First-principles data

NaLi3Au4Br8 (R-3m) by HSE06 hybrid DFT => lattice parameter a 8.432 angstrom, c lattice constant 22.90 angstrom, density 5.198 g/cc, average distance from each atom to its closest neighbor 2.506 angstrom, minimum first-shell coordination distance d_min of Li 2.759 angstrom, longest Li bond length in the first coordination shell 2.811 angstrom
C4H10O (P1), at 3 GPa by rVV10 => lattice parameter a 4.807 angstrom, cell length b 5.083 angstrom, c lattice constant 8.235 angstrom, density 1.279 g/cc, average distance from each atom to its closest neighbor 1.085 angstrom, minimum first-shell coordination distance d_min of C 1.094 angstrom [expt.: C4H10O (P1): a = 5.101, b = 5.531, c = 9.032 Å (110 K, powder X-ray diffraction, on the paper's own axes)]
PdS6Br2 (P-1) by r2SCAN+rVV10 => lattice parameter a 4.261 angstrom, cell length b 7.245 angstrom, c lattice constant 7.700 angstrom, density 3.586 g/cc, average distance from each atom to its closest neighbor 2.177 angstrom, minimum first-shell coordination distance d_min of S 2.041 angstrom
BaPdGa6 (P4/mmm), (001)-plane biaxial strain: +1% by r2SCAN meta-GGA => lattice parameter a 4.520 angstrom, c lattice constant 8.017 angstrom, density 6.713 g/cc, average distance from each atom to its closest neighbor 2.709 angstrom, minimum first-shell coordination distance d_min of Ga 2.572 angstrom, longest Ga bond length in the first coordination shell 2.659 angstrom